First-principles data

PBE gives ZrMnAuIn [P4mm, no. 99] (+3% isotropic strain within the (110) plane) a total magnetic moment per atom of 0.8 μ_B/atom.
PBE+D3(BJ) predicts that SbNbTe4 [P-6m2] (at 4 GPa) has a D(E) averaged from about 0.2 eV below to about 0.2 eV above E<sub>F</sub> of 0.795 states/eV per atom.
PET-OMAD-S (machine-learned potential) predicts that MgZnSi<sub>2</sub>O<sub>6</sub> [R3, no. 146] has an atomic volume of 9 Å^3/atom.
PBEsol predicts that CoSbO4 [I-4m2] (-1.6% biaxial strain in the (100) plane) (remark: doubtful) has a total magnetic moment per atom of 0.2 μ_B/atom.
AM05 predicts that MnP-type PdSi [Pnma, no. 62] has a D(E) averaged from about 0.4 eV below to about 0.4 eV above E<sub>F</sub> of 0.285 states/eV per atom.
GW (G0W0@PBE) gives monoclinic NaOH [P2<sub>1</sub>/m, no. 11] (under uniaxial strain of -3% in the [100] direction) a calculated lowest direct bandgap of 5.717 eV.
MACE-MPA-0 (machine-learned potential) gives HfNbO8VZr [I-4, tetragonal] (at 6 GPa) an atomic volume of 11 Å^3/atom.
PBEsol gives BaCaTi<sub>2</sub>O<sub>6</sub> [Pm, no. 6] (external pressure of 8 GPa) an a of 3.848 angstrom, a b of 5.478 angstrom, a length of lattice vector c of 5.497 angstrom, a D<sub>calc</sub> of 5.290 g cm⁻³, an average nearest-neighbour interatomic distance of 2.033 angstrom and a smallest first-neighbour distance of titanium of 1.871 angstrom.
HSE06@PBE gives KAu3S2 [C2/m] a calculated lowest direct bandgap of 2.159 eV.
PBEsol predicts that a two-dimensional structure of ScInSe<sub>2</sub>Te (remark: doubtful) has an ionization potential of 5.0 eV.
PBE gives AgNaO [P4/nmm, no. 129] an atomic volume of 15 Å^3/atom. As measured, AgNaO (I-4m2) has a volume of 17.37 Å³/atom (diffraction).
B3LYP gives In2PSb [P3m1] (+0.5% uniaxial strain along [0001]) (remark: doubtful: the k-mesh, or the interpolation on it, may be too coarse) a calculated bandgap of 0.5 eV.
PET-OMat-S (machine-learned potential) gives Si<sub>3</sub>C<sub>2</sub>Sn [I-4m2, no. 119] (external pressure of 10 GPa) an atomic volume of 14 Å^3/atom.
r2SCAN predicts that MnCu<sub>2</sub>V<sub>2</sub>O<sub>8</sub> [P-1, no. 2] has a highest spin moment of any atom of 4.380 μB.
PBEsol predicts that Sc2AlInN4 [C2] has a D<sub>calc</sub> of 5.480 g cm⁻³, an average nearest-neighbour interatomic distance of 2.145 angstrom, an a of 6.218 angstrom, a b of 12.56 angstrom, a length of lattice vector c of 5.429 angstrom and a β (conventional cell) of 124.7 degrees.
r2SCAN gives CsTlTiCl<sub>6</sub> [P3m1, no. 156] an electron effective mass m* of 2.44 m₀.
GFN1-xTB (tight binding) predicts that Ga<sub>4</sub>P<sub>3</sub>N [Cm, no. 8] has an atomic volume of 20 Å^3/atom.
PBEsol gives YTaO<sub>4</sub> [P-4m2, no. 115] an atomic volume of 11 Å^3/atom. As measured, YTaO4 (P2/c) has a volume of 12.25 Å³/atom (diffraction).
HSE06@PBE gives Sn<sub>2</sub>HfZrO<sub>6</sub> [Fm-3m, no. 225] a calculated bandgap of 2.7 eV.
PBEsol gives Hf3ZrC4 [Cmmm] an atomic volume of 12 Å^3/atom.
LAK gives a sheet of MoW3Se8 a calculated bandgap of 1.6 eV.
PBE gives NaAgClBr [R3m, no. 160] (remark: doubtful) a lowest zone-centre optic mode frequency (negative when imaginary) of 56.72 1/cm.
GFN1-xTB (tight binding) predicts that W<sub>4</sub>SSe<sub>7</sub> [P3m1, no. 156] (-2.4% isotropic strain within the (0001) plane) has an electron effective mass m* of 0.53 m₀.
r2SCAN predicts that Sr<sub>2</sub>SnS<sub>4</sub> [Ama2, no. 40] (under uniaxial strain of +1% in the [100] direction) has an energy relative to the unstrained structure of 0.305 meV atom⁻¹ and a stress along the uniaxial loading direction (positive for tension) of 0.381 GPa.
PBEsol predicts that In<sub>2</sub>Ga<sub>2</sub>AlAs<sub>5</sub> [R3m, no. 160] (+1% isotropic strain within the (0001) plane) has an energy relative to the unstrained structure of 1.940 meV atom⁻¹ and an average in-plane stress (σ<sub>xx</sub> + σ<sub>yy</sub>)/2 (tensile > 0) of 1.280 GPa.
PET-OMat-S (machine-learned potential) predicts that ZnSiN<sub>2</sub> [P3m1, no. 156] (+1.2% isotropic strain within the (0001) plane) has a lowest zone-centre optic mode frequency (negative when imaginary) of 182.0 1/cm.
GFN1-xTB (tight binding) gives Si<sub>5</sub>C<sub>4</sub>Sn [R3m, no. 160] a D(E) averaged from about 0.2 eV below to about 0.2 eV above E<sub>F</sub> of 0.140 states/eV per atom.
PBE predicts that HfMoCN [P3m1, no. 156] has a D(E) averaged from about 0.2 eV below to about 0.2 eV above E<sub>F</sub> of 0.370 states/eV per atom and a Fermi-surface average of v<sub>F</sub> of 3.827 10⁵ m/s.
HSE06+D3(BJ) predicts that In2S2Se [P-3m1] has a calculated bandgap of 0.0 eV.
WC predicts that wurtzite GaP (under uniaxial strain of +1.5% in the [1-100] direction, other dimensions fixed) has an electron effective mass m* of 0.17 m₀. In the lab, GaP (F-43m) shows an electron mass of 0.25 m_e (n-type, cyclotron mass, B along [100], pulsed-field cyclotron resonance).
MACE-MPA-0 (machine-learned potential) predicts that K<sub>2</sub>ClBr [R-3m, no. 166] (-1.6% isotropic strain within the (0001) plane) has an energy relative to the unstrained structure of 1.508 meV atom⁻¹ and an average in-plane stress (σ<sub>xx</sub> + σ<sub>yy</sub>)/2 (tensile > 0) of -0.431 GPa.
r2SCAN predicts that GaAlN<sub>2</sub> [P4/mmm, no. 123] has a Hill-averaged shear modulus G<sub>H</sub> of 193.3 GPa, an isotropic Young's modulus in the Voigt–Reuss–Hill (VRH) scheme of 465.2 GPa, a C<sub>11</sub> of 580.4 GPa, a C<sub>12</sub> of 18.19 GPa and a C<sub>13</sub> of 186.2 GPa.